{"formula": "Zr5Al2C3", "sg": "R-3m", "xc": "DFT-PBE", "remark": "doubtful", "density of states within about 0.2 eV of the Fermi level [states/eV per atom]": 0.286}
{"formula": "AlLa3O6", "sg": "R-3, #148", "case": "on the lattice of La3ScO6", "xc": "vdW-DF-cx", "calculated band gap [eV]": 3.68}
{"formula": "alpha-titanium(II) oxide", "case": "-3% biaxial strain in the (001) plane", "xc": "PET-MAD-S 1.6 (machine-learned potential)", "energy relative to the unstrained cell [meV/atom]": 26.62, "mean in-plane stress, positive in tension [GPa]": -13.98}
{"formula": "ilmenite-type magnesium metagermanate", "sg": "R-3, #148", "xc": "HSE06@PBE", "calculated band gap [eV]": 5.37, "measured": "MgGeO3 (Pbca): optical gap = 5.68 eV (polycrystal, 295 K, diffuse reflectance)"}
{"formula": "TiSnPb2O6", "sg": "P4mm, #99", "case": "+1.2% uniaxial strain along [110]", "xc": "DFT-PBE", "hole mass (harmonic mean over directions) [m_e]": 0.635, "energy relative to the unstrained cell [meV/atom]": 0.876, "uniaxial stress, positive in tension [GPa]": 1.728}
{"formula": "Zn3Cd2O5", "sg": "R3m, #160", "xc": "PBE+D3(BJ)", "calculated band gap [eV]": 0.00, "measured": "Cd0.4Zn0.6O (alloy, wurtzite, P63mc): optical gap = 2.95 eV (direct, electrodeposited polycrystalline film, optical transmission)"}
{"formula": "Nb2TaSbO10", "sg": "P4mm, #99", "xc": "DFT-PBEsol", "density [g/cm³]": 4.120, "mean distance to the nearest neighbour [Å]": 1.901, "lattice constant a [Å]": 5.266, "lattice constant c [Å]": 9.426, "mean distance from the Sb site to its 5 nearest neighbours [Å]": 1.917}
{"formula": "PbCdCs2I6", "sg": "Fm-3m, #225", "xc": "PET-MAD-S 1.6 (machine-learned potential)", "bulk modulus [GPa]": 18}
{"formula": "BiCuBr4", "sg": "R-3m, #166", "xc": "DFT-PBE", "remark": "doubtful", "mean electron effective mass [electron masses]": 0.51}
{"formula": "GaInN2", "sg": "Cm, #8", "xc": "DFT (LDA)", "formation energy [eV per atom]": -0.45}
{"formula": "MoNb2ZrN4", "sg": "P3m1, #156", "xc": "WC", "density of states within about 0.2 eV of the Fermi level [states/eV per atom]": 0.323}
{"formula": "Na2YTe2F", "sg": "Cmmm", "xc": "DFT-PBEsol", "hole mass (harmonic mean over directions) [m_e]": 0.638, "shear modulus (Hill average) [GPa]": 20.22, "Young's modulus (Hill average) [GPa]": 51.67, "Poisson's ratio (Hill average)": 0.278, "longitudinal speed of sound in a polycrystal [km/s]": 4.020}
{"formula": "cubic gallium(III) antimonide", "xc": "PBEsol+D3", "shear modulus (Hill average) [GPa]": 31.64, "Young's modulus (Hill average) [GPa]": 79.84, "elastic constant C11 [GPa]": 84.67, "elastic constant C12 [GPa]": 41.38, "elastic constant C44 [GPa]": 40.81, "measured": "shear modulus = 34.2 GPa (isotropic average of measured elastic constants), Young's modulus = 88 GPa (zincblende, isotropic polycrystal average), C11 = 88.87 GPa (single crystal, 293 K, ultrasonic), C12 = 41.43 GPa (zinc blende), C44 = 43.16 GPa (single crystal, 298 K)"}
{"formula": "Si4C", "sg": "Cm, #8", "case": "-0.5% biaxial strain in the (0001) plane", "xc": "GFN1-xTB (tight binding)", "volume [Å³ per atom]": 17.3}
{"formula": "Ti2Se3S", "case": "sheet, +4.5% biaxial strain in its plane", "xc": "PBE+rVV10L", "energy relative to the unstrained cell [meV/atom]": 40.42, "mean in-plane stress, positive in tension [N/m]": 3.860}
{"formula": "YMnCo", "sg": "Imma", "case": "-2% biaxial strain in the (001) plane", "xc": "MACE-MPA-0 (machine-learned potential)", "energy relative to the unstrained cell [meV/atom]": 3.394, "mean in-plane stress, positive in tension [GPa]": -1.718}